Calculated properties

- Ga3FeMg2 (space group P63/mmc), (10-10) facet, d_slab = 9.0 Å: MACE-MPA-0 (machine-learned potential) specific surface energy 0.66 J m-2
- Ni4Pt8V3Ta (space group I222): MACE-MPA-0 (machine-learned potential) Voigt–Reuss–Hill shear modulus 102.5 GPa, VRH-averaged elastic modulus E 270.8 GPa, maximum zone-centre vibrational frequency of the computational cell 205.0 1/cm, energy of mixing ΔE_mix (reference states: TaPt2Ni and VPt2Ni, both in space group I-4m2) 16.54 meV atom⁻¹, VRH Poisson's ratio 0.321, longitudinal sound velocity vl (polycrystalline) 4.985 km s⁻¹
- TiBaS4 (space group C2/c), (001) facet, d_slab = 5.6 Å: HISS theoretical Eg (direct) 3.035 eV
- Nb4N5 (space group I4/m), Hf incorporated on the Nb sublattice (HfNb), 6.25% Hf-doped: DFT-HSE06 N(E) within ~0.4 eV of EF 0.154 states/eV per atom
- Al3ZnNi4 (space group P4/mmm): HSE12 theoretical Eg 0.00 eV
- BiRh6Mg5 (space group Cmmm): HISS N(E) within ~0.4 eV of EF 0.266 states/eV per atom
- CuBC4N4 (space group P-43m): rev-vdW-DF2+U theoretical largest Eg near the Fermi energy 4.075 eV, theoretical electronic gap between occupied and empty levels 4.075 eV
- MgCu2SiS4 (space group Pmn21), Pd substituting for Si, 1 in 4: DFT-PBEsol ΔE_sub 2.77 eV
- SiGe (space group R3), Sb incorporated on the Ge sublattice (SbGe) (next to 2 Ge and 2 Si), substitution level 1/16: DFT-r2SCAN cell length a 9.645 Å, unit-cell parameter c 5.915 Å, mean distance between the dopant and its 4 nearest neighbours 2.630 Å, per-atom volume change ΔV/V0 1.496 %
- Rb2N3I (space group P4/mbm), (100) surface, 15.5 Å film: DFT-HSE06 theoretical Eg 4.87 eV
- Sc2InN (space group Cmcm), (001) surface, 6.7 Å film: r²SCAN+D3(BJ)-ATM N(E) within ~0.2 eV of EF 0.545 states/eV per atom
- Al4Ga2AsSb5 (space group C2), neutral Sb on the Al site (SbAl) (next to 4 Sb), 36-atom host supercell: DD-RSH-CAM (remark: doubtful: the moment doesn't fit the electron count, so bands are partly filled on this k-mesh) theoretical largest Eg near the Fermi energy 0.229 eV, theoretical electronic gap between occupied and empty levels 0.000 eV, total spin moment ms of the cell 1 Bohr magnetons, maximum local spin moment 0.062 Bohr magnetons
- La2AsBi (space group R-3m), Sn incorporated on the Bi sublattice (SnBi), substitution level 1/7: DFT-HSE06 N(E) within ~0.4 eV of EF 0.247 states/eV per atom
- Ga6Ni2Co (space group P-3m1), neutral He at an interstitial site (He(i)), 36-atom host supercell: DFT-r2SCAN (remark: doubtful: the cell's symmetry or starting geometry may have kept it from a lower structure) N(E) within ~0.4 eV of EF 0.442 states/eV per atom
- Sc3MnS6 (space group R3), Hf substituting for Sc (site 1 of 3), 1 in 9: r²SCAN+rVV10 (remark: doubtful: it includes the strain energy of another functional's geometry) ΔE_sub -0.14 eV
- GdTe2 (space group P4/nmm): DFT-HSE06 (remark: doubtful) N(E) within ~0.2 eV of EF 0.149 states/eV per atom
- Y4N2SSe2 (space group C2/m): DFT (LDA) hole effective mass (harmonic mean over directions) 0.835 mₑ
- SnZnRh4Sc2 (space group R-3m), (10-10) facet, d_slab = 5.1 Å: DFT-HSE06 E_vac − EF 3.85 eV
- Al2Ag2Sr (space group P4/nmm): DFT-r2SCAN (remark: doubtful: the k-mesh, or the interpolation on it, may be too coarse) cell length a 4.466 Å, unit-cell parameter c 11.03 Å
- BaCo2P2O8 (space group R-3), neutral O vacancy (4-fold site), 52-atom cell: r²SCAN+rVV10 (remark: doubtful: the cells may differ in a second way, such as a distortion that only some of them made, so their differences needn't come from the stated change) theoretical largest Eg near the Fermi energy 0.877 eV
- Ti3S5Te (space group P3m1), neutral O at an interstitial site (O(i)), 36-atom cell, chemical potentials of the pure elements: DFT-r2SCAN (remark: doubtful: it includes the strain energy of another functional's geometry) formation enthalpy -0.60 eV
- CuC2N3 (space group Cmcm): r²SCAN+D3(BJ) cell length a 3.392 Å, unit cell dimension b 5.817 Å, unit-cell parameter c 15.62 Å; vs measured: a = 3.563, b = 6.111, c = 15.259 Å (293 K, powder X-ray diffraction, on the paper's own axes)
- ZnHgMgS3 (space group Imm2): HSE12s theoretical Eg (direct) 2.366 eV
- BaO8Cl2 (space group Fddd), neutral Ba vacancy, 44-atom cell: DFT-PBEsol total spin moment ms of the cell 2 Bohr magnetons, maximum local spin moment 0.095 Bohr magnetons
- Sn3TiS2Se6 (space group Cm), freestanding sheet, thickness 1 layer: rVV10 theoretical Eg 0.00 eV
- YB (space group Cmcm), (100) facet, d_slab = 3.5 Å: DFT-r2SCAN average nearest-neighbor distance 2.103 Å, height difference between the highest and lowest nuclei in the film 2.563 Å, separation of the closest pair of atoms 1.675 Å
- ZnSiO3 (space group Ibam), Nb substituting for Zn, 12.5% Nb: r²SCAN0 (remark: doubtful) total spin moment ms of the cell 3 Bohr magnetons
- Ge5SSe3Te (space group R3m), Ga incorporated on the Ge sublattice (GaGe) (next to 3 S), substitution level 1/20: optB86b-vdW (remark: doubtful: it includes the strain energy of another functional's geometry) ΔE_sub -0.04 eV
- Sc2Te3 (space group Fddd), (001) facet, d_slab = 6.1 Å: DFT-HSE06 specific surface energy 0.38 J m-2
- Ga2ZnMg3P2N8 (space group P1): DFT-PBEsol hole effective mass (harmonic mean over directions) 1.296 mₑ, Voigt–Reuss–Hill shear modulus 88.27 GPa, VRH-averaged elastic modulus E 225.9 GPa, maximum zone-centre vibrational frequency of the computational cell 925.4 1/cm, energy of mixing ΔE_mix (reference states: Mg2GaPN4 and Zn2GaPN4, both in space group Pmn21) -2.098 meV atom⁻¹, VRH Poisson's ratio 0.280
- Rh6MnTi5 (space group P2/m), neutral Rh monovacancy (VRh) (12-fold site), 24-atom cell, chemical potentials of the pure elements: DFT-r2SCAN formation enthalpy 2.27 eV
- Ga4AgCa (space group C2/m), (110) facet, d_slab = 10.2 Å: r²SCAN+D3(BJ)-ATM (remark: doubtful: the cells may differ in a second way, such as a distortion that only some of them made, so their differences needn't come from the stated change) E_vac − EF 4.10 eV